compound & space group & system & method & result & experiment \\
\hline
Al$_{2}$YBO$_{6}$ & P2$_{1}$/c & - & DFT (r2SCAN) & crystallographic density D$_{x}$ 4.31 g/cm³; formation energy ΔE$_{cp}$ relative to the most competing phases 74 meV per atom; cohesive energy of the solid 6.72 eV/atom & - \\
Ti$_{9}$Ca$_{10}$H$_{4}$O$_{26}$ & Pm & - & r²SCANh & formation enthalpy -3.1 eV/atom & - \\
Lu2MgZrN4 & I4/mmm & - & DFT (r2SCAN) & formation enthalpy -1.8 eV/atom & - \\
monoclinic magnesium tungstate & - & - & DFT (r2SCAN) & shear modulus of elasticity 67 GPa; E-modulus 175 GPa & - \\
Na$_{2}$SeS$_{4}$ & C2/c & - & HSE06+D3 & net magnetic moment μ 0.0 μB/atom & - \\
Al$_{4}$Mg$_{3}$O$_{9}$ & P-1 & - & hybrid DFT (HSE06) & formation enthalpy -3.0 eV/atom & - \\
AlTe & P63/mmc & - & DD-r²SCANH with spin-orbit coupling & theoretical energy band gap 1.7 eV & - \\
InNiFe & F-43m & - & DFT (r2SCAN) & net magnetic moment μ 1.0 μB/atom & - \\
Ag2Nb2O7 & R3m & (02-21) surface & DFT (r2SCAN) & surface energy per unit area 0.8 J/m² & - \\
Al$_{4}$Sb$_{3}$As & P6$_{3}$mc & - & r²SCAN+rVV10 & net magnetic moment μ 0.0 μB/atom & - \\
AgLiSiS$_{3}$ & Cc & - & r²SCAN+rVV10 & shear modulus of elasticity 16 GPa; E-modulus 45 GPa & - \\
Zr$_{3}$Na$_{2}$As$_{3}$S$_{2}$ & I4/mmm & - & r²SCAN+rVV10 & shear modulus of elasticity 45 GPa; E-modulus 112 GPa & - \\
(010) AuPd$_{4}$Ac surface & Cmmm & - & RPBE & RPBE-calculated hydrogen adsorption energy ΔE_H* -0.35 eV; RPBE E$_{ad}$(OH) -1.30 eV; DFT-RPBE adsorption energy of atomic hydrogen minus that of OH 0.94 eV & - \\
(112) Ru$_{2}$TaZrSbTe surface & P-4m2 & - & DFT (r2SCAN) & surface energy per unit area 1.7 J/m² & - \\
CdRe$_{2}$O$_{8}$ (cadmium perrhenate) & Pa-3 & - & hybrid DFT (HSE06) & net magnetic moment μ 0.0 μB/atom & - \\
Pt$_{21}$Mn$_{6}$Th & R-3 & - & DFT (r2SCAN) & formation enthalpy -0.6 eV/atom & - \\
ScTlTe$_{2}$ & R-3m & - & r²SCAN+rVV10 & bulk elastic modulus 39 GPa & - \\
YNi3 & R3m & - & DFT (r2SCAN) & formation enthalpy -0.3 eV/atom & - \\
In4As3Te & I-42m & interstitial H & r²SCAN+rVV10 & change in total magnetization of the cell upon insertion of one H atom 0.00 Bohr magnetons & - \\
Cu2S & P3121 & no spin & DFT (r2SCAN) & cell volume per atom 14 Å3/atom & Cu2S (P43212): volume 15.02 Å³/atom (diffraction) \\
Cu$_{5}$Ni$_{27}$Ge$_{31}$B$_{2}$ & Pm & - & DFT (r2SCAN) & theoretical energy band gap 0.0 eV & - \\
WScB$_{3}$ & Cmcm & - & DFT (r2SCAN) & cell volume per atom 10 Å3/atom & - \\
Zr2N2Se & Immm & - & hybrid DFT (HSE06) & formation enthalpy -1.8 eV/atom & - \\
SnO & P213 & - & DFT (r2SCAN) & net magnetic moment μ 0.0 μB/atom & - \\
Ga$_{4}$Sb$_{3}$As & P3m1 & - & r²SCAN+rVV10 & formation enthalpy -0.2 eV/atom & - \\
(010) ZnPd$_{3}$NiBa$_{5}$ surface & Cmc2$_{1}$ & without spin polarization & DFT (r2SCAN) & electron work function 2.0 eV & - \\
SnHgAg$_{2}$Se$_{2}$S$_{2}$ & C2 & - & the study of doping limits (r²SCAN+rVV10, against HSE06's band edges) & n-type doping limit below the conduction band minimum -0.05 eV; E$_{pin}$(p-type) − E$_{VBM}$ 0.29 eV & - \\
Cs2NaLuH6 & Fm-3m & - & DFT (r2SCAN) & shear modulus of elasticity 14 GPa; E-modulus 34 GPa & - \\
TiAlYCaO$_{6}$ & P-1 & - & DFT (r2SCAN) & shear modulus of elasticity 117 GPa; E-modulus 295 GPa & - \\
ReMn$_{31}$N$_{32}$ & Pm-3m & - & DFT (r2SCAN) & cell volume per atom 9 Å3/atom & - \\
Tc$_{4}$ScAs$_{2}$ & P4$_{2}$/mnm & helium interstitial & DFT (r2SCAN) & change in total magnetization of the cell upon insertion of one He atom 0.00 Bohr magnetons & - \\
BeZn$_{2}$CdTe$_{4}$ & I-42m & - & G₀W₀@r²SCAN (with r²SCAN's spin-orbit coupling added) & theoretical minimum direct band gap (G0W0+SOC) 2.58 eV; theoretical difference between the direct and fundamental band gaps (G0W0+SOC) 0.00 eV & - \\